Computed values

Q: What does r²SCAN give for InMn2N (R-3m)?
A: The mean atomic volume is 14.5 Å³ per atom.

Q: What does HSE06 give for InZnS2Cl (P-4)?
A: The mean atomic volume is 25.4 Å³ per atom.

Q: What does r²SCAN give for SnZnLi2Se2S2 (Pc)?
A: The mean atomic volume is 23.1 Å³ per atom.

When Mo (Im-3m) is measured, the volume is 15.57 Å³/atom (diffraction).
Q: What does r²SCAN give for Mo (Im-3m)?
A: The mean atomic volume is 15.7 Å³ per atom.

Task: estimate the r²SCAN result for MgZnAl2As2Te2 (P-421m).
Answer: mean atomic volume 26.7 Å³ per atom

Task: estimate the r²SCAN result for Ti3Al2O2N4 (R-3m).
Answer: mean atomic volume 10.2 Å³ per atom

Task: estimate the r²SCAN result for Ga2Co2GeSb (R3m).
Answer: mean atomic volume 15.8 Å³ per atom

Task: estimate the r2SCAN+rVV10 result for Mg4BaTe5 (P213).
Answer: mean atomic volume 34.8 Å³ per atom

Task: estimate the r²SCAN result for PtTm (P63/mmc).
Answer: mean atomic volume 22.3 Å³ per atom

Task: estimate the HSE06 result for W6La3PbO24 (P1).
Answer: mean atomic volume 15.1 Å³ per atom

Task: estimate the r²SCAN result for CuMgSO4F (P-1).
Answer: mean atomic volume 11.7 Å³ per atom

Q: What does r²SCAN give for CaLaLuO2F4 (P3m1)?
A: The mean atomic volume is 13.9 Å³ per atom.

Task: estimate the HSEsol result for In16TlSe7S16 (Pmm2).
Answer: mean atomic volume 30.0 Å³ per atom

Q: What does HSE06 give for MoCu4O5 (P-43m)?
A: The mean atomic volume is 24.0 Å³ per atom.

Q: What does r²SCAN give for Fe3Mn8H22 (P-43m)?
A: The mean atomic volume is 7.2 Å³ per atom.

Q: What does r²SCAN give for N2H7CuAl2F8 (P1)?
A: The mean atomic volume is 9.1 Å³ per atom.

Q: What does HSEsol give for AgPb2Nb3O10 (Cm)?
A: The mean atomic volume is 13.6 Å³ per atom.

Task: estimate the r²SCAN result for Ti3Ba4O10 (Fmm2).
Answer: mean atomic volume 14.0 Å³ per atom

Task: estimate the r2SCAN+rVV10 result for Ti3Mg2Se8 (P213).
Answer: mean atomic volume 23.3 Å³ per atom

Q: What does r²SCAN give for BaCrO3 (Pnma)?
A: The mean atomic volume is 16.3 Å³ per atom.

Experiment gives CaCr2O4 (Pmmn) a volume of 11.79 Å³/atom (diffraction).
Task: estimate the HSE06 result for CaCr2O4 (calcium chromite) (Cmcm).
Answer: mean atomic volume 10.2 Å³ per atom

Experiment gives BiOBr (P4/nmm) a volume of 20.64 Å³/atom (diffraction).
Task: estimate the r2SCAN+D4 result for tetragonal bismuth oxide bromide.
Answer: mean atomic volume 21.2 Å³ per atom

Task: estimate the r²SCAN result for Al6Dy5LaO18 (Pmc21).
Answer: mean atomic volume 10.3 Å³ per atom

Task: estimate the r²SCAN result for Cd3Sr3Si4O14 (Cm).
Answer: mean atomic volume 14.6 Å³ per atom

Q: What does r2SCAN+rVV10 give for Cs4MgS3 (P-1)?
A: The mean atomic volume is 34.2 Å³ per atom.

Task: estimate the r²SCAN result for Hf26N35 (C2/m).
Answer: mean atomic volume 13.2 Å³ per atom

As measured, AgI (P6mm) has a volume of 34.45 Å³/atom (diffraction).
Q: What does HSE06+D3 give for AgI (silver(I) iodide) (P-3m1)?
A: The mean atomic volume is 30.7 Å³ per atom.

Task: estimate the r²SCAN result for Ba2AgO3 (Cmcm).
Answer: mean atomic volume 18.2 Å³ per atom

Q: What does r²SCAN give for Sc4C2SbF2 (P63/mmc)?
A: The mean atomic volume is 14.7 Å³ per atom.

Task: estimate the r²SCAN result for NbAlPbCaO6 (R3).
Answer: mean atomic volume 11.6 Å³ per atom

Task: estimate the HSE06 result for B2Te3O12 (R-3m).
Answer: mean atomic volume 15.9 Å³ per atom

Task: estimate the rev-vdW-DF2 result for Sn2As (R-3m).
Answer: mean atomic volume 26.3 Å³ per atom